DFT results

## Hf1 Mo1 O4 [Cmmm, orthorhombic], neutral vacancy on the Hf sublattice (VHf), 24-atom cell
TM results
near-Fermi-level density of states (DOS, window half-width ≈ 0.4 eV): 0.171 states/eV per atom
degree of spin polarisation around EF: 83.34 %
net μ_spin per cell: 4 Bohr magnetons
maximum local spin moment: 0.935 Bohr magnetons

## Cl1 Lu1 O4 W1 [P-1, triclinic], neutral vacancy on the Lu sublattice (VLu), 42-atom cell
DD-r2SCANH results
remark: doubtful
computed largest energy gap near the Fermi level: 3.072 eV

## Cu3 Mg1 Zn2 [P63/mmc, hexagonal], (10-10)-oriented surface, 10.8 Å film
HSE03 results
workfunction: 4.13 eV

## Zr4ZnO2 [P21/m], neutral Zr vacancy (3-fold site), 28-atom cell
HSE06 results
near-Fermi-level density of states (DOS, window half-width ≈ 0.4 eV): 0.360 states/eV per atom

## Al1 N1 Ni1 Sc1 [P4/nmm, tetragonal], (100)-oriented surface, 9.9 Å film
r2SCAN+rVV10 results
workfunction: 3.69 eV

## Au1 Cu1 Si2 Y2 [P-6m2, hexagonal]
r2SCAN results
lattice parameter along the a axis: 4.184 Å
c-axis length: 7.810 Å
density ρ: 6.934 g/cm³
mean distance to the closest neighbouring atom: 2.635 Å
shortest interatomic distance: 2.416 Å

## Ga1 Sn2 Ti6 [P31m, trigonal], neutral H at an interstitial site (H_i), 27-atom cell
HSE12s results
near-Fermi-level density of states (DOS, window half-width ≈ 0.4 eV): 0.564 states/eV per atom

## beta-lutetium pyrosilicate, Au at the Si position (AuSi), 1 in 6
HSE06 results
computed largest energy gap near the Fermi level: 2.169 eV
computed ε(lowest unoccupied) − ε(highest occupied): 1.975 eV
net μ_spin per cell: 1 Bohr magnetons
maximum local spin moment: 0.589 Bohr magnetons
experimental value: undoped Lu2Si2O7 (C2/m): optical gap = 7.15 eV (10 K, exciton peak in synchrotron VUV luminescence excitation)

## MgB7 [Imma], Y substituting for Mg (12-fold site), 1 in 4
HSE06 results
computed largest energy gap near the Fermi level: 1.022 eV
computed ε(lowest unoccupied) − ε(highest occupied): 0.000 eV
experimental value: undoped MgB7 (Imma): band gap = 1.9 eV (single crystal, UV-vis spectroscopy)

## ordered In0.5Al0.5P0.75As0.25 [Cm, monoclinic], Sn at the As position (SnAs), 1 in 4
DSH results
computed largest energy gap near the Fermi level: 0.702 eV
computed ε(lowest unoccupied) − ε(highest occupied): 0.000 eV

## SnPtO4 [C2/m], sheet, 3 layers
r2SCAN+rVV10 results
ionization potential (IP): 7.63 eV

## Ba2 O2 S2 Si1 [P21/m, monoclinic], Cl at the S position (ClS) (5-fold site), 1 in 8
PBEsol results
net μ_spin per cell: 1 Bohr magnetons
maximum local spin moment: 0.100 Bohr magnetons